{"formula": "TaPt", "sg": "Pm-3m", "xc": "GAM", "remark": "doubtful: the cell is unstable against strain in DFT", "elastic constant C11 [GPa]": 145.0, "elastic constant C12 [GPa]": 259.6, "elastic constant C44 [GPa]": 80.84}
{"formula": "niobium metal", "case": "+0.8% (110) biaxial strain", "xc": "MACE-MPA-0 (machine-learned potential)", "volume [Å³/atom]": 18.3, "experiment": "unstrained Nb (Im-3m): volume = 18.07 Å³/atom (diffraction)"}
{"formula": "Mg2HfZrRh2Ga2", "sg": "P-4m2", "case": "P-4m2 configuration, 33% heteroatomic pairs", "xc": "BEEF-vdW", "remark": "doubtful", "energy relative to the P-4m2 order with 100% unlike pairs [meV/atom]": 18.64}
{"formula": "PtNi2In4", "sg": "R-3m", "case": "under uniaxial strain of -1.5% in the [0001] direction", "xc": "r2SCAN meta-GGA", "volume [Å³/atom]": 19.2}
{"formula": "CoSnF6", "sg": "I4/m", "case": "spins antiparallel between neighbouring (110) planes", "xc": "GGA-PBEsol", "remark": "doubtful: the cells may differ in a second way, such as a distortion that only some of them made, so their differences needn't come from the stated change", "density [g/cm³]": 4.028}
{"formula": "Hf5Si", "sg": "Cmmm", "case": "under 5 GPa", "xc": "GGA-PBEsol", "remark": "doubtful: it relaxed to a cell whose proportions differ from the given one's by over 8%", "density of states within about 0.2 eV of the Fermi level [states/eV per atom]": 1.088}
{"formula": "Hg2Mg2SeTe3", "sg": "P3m1", "xc": "r²SCAN-L", "remark": "doubtful: the gap is so narrow that the bands may be crossed or inverted", "computed smallest direct gap [eV]": 0.078}
{"formula": "CaTlO3", "sg": "Pm-3m", "xc": "r2SCAN meta-GGA", "volume [Å³/atom]": 14.7}
{"formula": "Mn3HgS4", "sg": "Pmm2", "xc": "PBEsol+SOC", "remark": "not the ground state", "largest spin moment on one atom [μB]": 4.355, "largest orbital moment on one atom, in size [μB]": 0.002}
{"formula": "TlSnSbBr6", "sg": "P312", "case": "-2.4% (0001) biaxial strain", "xc": "r2SCAN meta-GGA", "computed smallest direct gap [eV]": 2.197}
{"formula": "Ge2CdBr6", "sg": "P-31m", "xc": "HSE06 hybrid DFT", "remark": "doubtful: it includes the strain energy of another functional's geometry", "formation energy [eV/atom]": -0.74}
{"formula": "BaFe2Se4", "sg": "I4/m", "case": "+1.5% (001) biaxial strain", "xc": "GGA-PBEsol", "remark": "not the ground state", "lattice constant a [Å]": 7.880, "lattice constant c [Å]": 5.149, "density [g/cm³]": 5.868, "mean distance to the nearest neighbour [Å]": 2.416, "shortest distance from Se to its first shell of neighbours [Å]": 2.251, "longest distance from Se to its first shell of neighbours [Å]": 2.251, "experiment": "unstrained BaFe2Se4 (I4/m): a = 8.015, c = 5.494 Å (295 K, powder X-ray diffraction)"}